{"compound": "Al7P5Sb2", "space_group": "No. 160", "method": "PBEsol", "remark": "doubtful: the gap is so narrow that the bands may be crossed or inverted", "calculated band gap Eg [eV]": 0.0}
{"compound": "AuGa4Sb", "space_group": "No. 166", "system": "with the lattice vectors of AuSn4Sb", "method": "optB88-vdW", "calculated band gap Eg [eV]": 0.0}
{"compound": "In2Ga3As5", "space_group": "Imm2", "method": "evGW0@r2SCAN", "calculated band gap Eg [eV]": 0.9, "lab value": "Ga0.6In0.4As (alloy, F-43m): band gap = 0.9 eV (polycrystal, direct, n-type, extrapolated to 0 K, optical absorption)"}
{"compound": "Bi2GeO5", "space_group": "No. 36", "method": "r2SCAN+D3(BJ)", "calculated band gap Eg [eV]": 2.9, "lab value": "Bi2GeO5 (orthorhombic, Cmc21): optical gap = 3.35 eV (powder, nanostructure, from absorption edge near 370 nm, nanosheet microflowers, UV-vis diffuse reflectance)"}
{"compound": "antifluorite dimagnesium germanide", "space_group": "No. 225", "system": "under biaxial strain of -1% in the (111) plane", "method": "WC", "remark": "doubtful: the gap is so narrow that the bands may be crossed or inverted", "calculated band gap Eg [eV]": 0.0, "lab value": "unstrained Mg2Ge (Fm-3m): band gap = 0.74 eV (extrapolated to 0 K)"}
{"compound": "C2H3AuClN", "space_group": "No. 11", "system": "at a pressure of 1 GPa", "method": "M08-SO", "calculated band gap Eg [eV]": 6.5}
{"compound": "uranium dibismuthide", "space_group": "No. 62", "method": "PBEsol+SOC", "calculated band gap Eg [eV]": 0.0, "lab value": "UBi2 (P4/nmm): band gap = 0 eV (a metal, no gap)"}
{"compound": "Cs2RbTl3I6", "space_group": "C2/m", "method": "r2SCAN", "calculated band gap Eg [eV]": 3.5}
{"compound": "Al2Ga2N2PAs", "space_group": "Pm", "method": "r2SCAN", "calculated band gap Eg [eV]": 0.0}
{"compound": "Ti4InN2S", "space_group": "No. 187", "method": "HSEsol", "calculated band gap Eg [eV]": 0.0}
{"compound": "CuZn2P2O8", "space_group": "No. 2", "system": "under biaxial strain of -1.2% in the (100) plane", "method": "HSE06", "calculated band gap Eg [eV]": 3.8}
{"compound": "PtIn2GeO6", "space_group": "R3", "system": "+3.6% uniaxial strain along [0001]", "method": "HISS+SOC", "calculated band gap Eg [eV]": 1.2}
{"compound": "SrTi3O7", "space_group": "P21/m", "method": "r2SCANh", "calculated band gap Eg [eV]": 3.7}
{"compound": "Au2SnSb2", "space_group": "No. 166", "system": "under biaxial strain of +3% in the (0001) plane", "method": "MS1", "calculated band gap Eg [eV]": 0.0}
{"compound": "NaGaGeSe4", "space_group": "No. 82", "system": "with the lattice vectors of AgGaGeSe4", "method": "HSE06", "calculated band gap Eg [eV]": 3.0}
{"compound": "Mg2AgF5", "space_group": "No. 63", "system": "under biaxial strain of +1% in the (001) plane", "method": "HSE06", "calculated band gap Eg [eV]": 4.3}